Calculated properties

Within DFT (r2SCAN), orthorhombic CaNiRu (Imma) is found to have a formation energy from the elements of 0.0 eV per atom.
tetragonal CaMn$_2$N$_2$ (I$\bar{4}$m2) was studied in DFT (r2SCAN), where its formation energy from the elements equals -0.8 eV per atom.
kesterite-type Cu$_2$ZnSiTe$_4$ was studied in HSEsol, where its formation energy from the elements equals -0.3 eV per atom.
triclinic Li$_2$(IO$_3$)$_2$(O$_2$) (P1) was studied in DFT (r2SCAN), where its formation energy from the elements equals -0.8 eV per atom.
Within DFT (r2SCAN), Si2O4N (Cm) is found to have a formation energy from the elements of -2.6 eV per atom.
Within DFT (r2SCAN), cubic EuF$_2$ (Fm$\bar{3}$m) is found to have a formation energy from the elements of -4.1 eV per atom. When it is measured, the formation enthalpy is -1188 kJ/mol (298 K, Knudsen effusion with gas dissociation energy).
Within r2SCAN+rVV10, trigonal MoHg$_2$P$_2$S$_2$ (P3m1) is found to have a formation energy from the elements of -0.4 eV per atom.
MnP-type PtGe (Pnma) was studied in DFT (r2SCAN), where its formation energy from the elements equals -0.5 eV per atom. In the lab, it shows a formation enthalpy of -91 kJ/mol (by direct synthesis calorimetry).